Computed values

compound & symmetry & case & functional & result & expt. \\
\hline
Ag$_2$O$_6$PV & C2/m, no. 12 & biaxially strained by -1% in the (100) plane & PBEsol & calculated E$_g$^dir 1.436 eV & - \\
fcc argon & Fm$\bar{3}$m, no. 225 & - & rVV10 & calculated E$_g$^dir 8.317 eV & band gap = 14.2 eV (fcc) \\
chalcopyrite copper aluminium disulphide & - & [100], [001] shear strain component = +6.75% & HSE06 & calculated E$_g$^dir 3.066 eV; hole eff. mass (directional harmonic avg.) 0.772 mₑ; ΔE vs. the undeformed cell 13.32 meV atom⁻¹; stress in shear 3.390 GPa & unstrained CuAlS2 (I-42d): band gap = 3.49 eV (300 K, optical); unstrained CuAlS2 (I-42d): hole mass = 1.1 m_e (single crystal, heavy holes, topmost valence band V1, from exciton translation mass 1.0-1.3, exciton reflectivity analysis) \\
ordered In$_{0.5}$Al$_{0.5}$As & P3m1, no. 156 & - & PBEsol & calculated E$_g$^dir 0.433 eV & - \\
Cd$_3$SeSn$_2$Te$_4$ & Cm, no. 8 & - & evGW0@r2SCAN & calculated E$_g$^dir 1.646 eV & - \\
tetradecafluoropentacene & P2$_1$/c, no. 14 & biaxially strained by -3% in the (010) plane & HSE12 & calculated E$_g$^dir 1.458 eV; hole eff. mass (directional harmonic avg.) 3.730 mₑ & C22F14 (P21/c): band gap = 2.5 eV (film, 10 nm) \\
YScCu2O4 & P-3m1 & - & B3PW91 & calculated E$_g$^dir 4.226 eV & - \\
Ga2AlB2N5 & R3m & - & vdW-DF3-opt2 & calculated E$_g$^dir 3.257 eV & - \\
C$_{12}$H$_{12}$N$_2$Te$_2$ & P$\bar{1}$, no. 2 & at 1 GPa & RS-DDH & calculated E$_g$^dir 2.889 eV & - \\
HgMgO$_6$Sn$_2$ & R3, no. 146 & - & mBJ & calculated E$_g$^dir 2.789 eV & - \\
C$_2$H$_2$Cl$_4$ & P2$_1$/c, no. 14 & at 1.5 GPa & evGW0@r2SCAN & calculated E$_g$^dir 8.626 eV & - \\
C$_{17}$H$_{13}$F$_3$O$_5$S & P$\bar{1}$, no. 2 & at 0.5 GPa & DD-r2SCANH & calculated E$_g$^dir 3.707 eV & - \\
B1 potassium bromide & - & -3% uniaxial deformation along [111] & evGW0@r2SCAN & calculated E$_g$^dir 7.688 eV & unstrained KBr (Fm-3m): band gap = 7.6 eV \\
Cs2UO2Cl4 & C2/m & +4.5% biaxial strain in the (010) plane & HSE06 & calculated E$_g$^dir 4.268 eV & - \\
Ba$_3$O$_3$S$_4$Ti$_2$ & P6$_3$, no. 173 & - & HSEsol & calculated E$_g$^dir 2.078 eV & - \\
AsBe$_2$P$_3$Sn$_2$ & C2, no. 5 & - & DD-PBE0 & calculated E$_g$^dir 1.500 eV & - \\
AsLa$_3$S$_3$ & P2$_1$/m, no. 11 & +0.8% uniaxial deformation along [001] & HSE06 & calculated E$_g$^dir 0.826 eV; ΔE vs. the undeformed cell 0.434 meV atom⁻¹; uniaxial stress (+ tensile, − compressive) 0.599 GPa & - \\
In$_2$K$_2$S$_3$Te & C2, no. 5 & biaxially strained by +2% in the (010) plane & HSEsol & calculated E$_g$^dir 2.641 eV & - \\
ordered Sn$_{0.5}$Si$_{0.375}$Ge$_{0.125}$ & P3m1, no. 156 & biaxially strained by -1.5% in the (0001) plane & HSE06 & calculated E$_g$^dir 0.971 eV; ΔE vs. the undeformed cell 6.272 meV atom⁻¹; mean biaxial stress (tension positive) -2.433 GPa & - \\
Hf$_2$In$_2$O$_7$ & C2/m, no. 12 & - & HSE06 & calculated E$_g$^dir 4.286 eV; hole eff. mass (directional harmonic avg.) 1.986 mₑ & - \\
AlN$_8$ScY$_6$ & P2/m, no. 10 & - & GW (G0W0 from HSE06) & calculated E$_g$^dir 1.171 eV; median of the optical transition energies 6.086 eV & - \\
Li$_2$SeTa$_2$Te$_3$ & P3m1, no. 156 & at 4 GPa & HSE06 & calculated E$_g$^dir 1.332 eV & - \\
alpha-MgH2 & P42/mnm & - & PBE0 & calculated E$_g$^dir 6.563 eV & - \\
HfSSe$_5$Sn$_2$ & Cm, no. 8 & using the Sn$_2$PtSe$_5$S cell parameters & HSEsol & calculated E$_g$^dir 1.245 eV & - \\